First-principles data

We ran DFT (r2SCAN) on the Pt-Cu-Al compound Pt2Cu3Al5 in P4/mmm, no. 123 (+1.2% uniaxial strain along [110]) and found that its volume per atom is 14 Å3/atom.
We ran SevenNet-0 (machine-learned potential) on the barium cadmium oxide BaCdO2 in P3121, no. 152 and found that its volume per atom is 21 Å3/atom. Measurements on BaCdO2 (Pnma) find a volume of 16.86 Å³/atom (diffraction).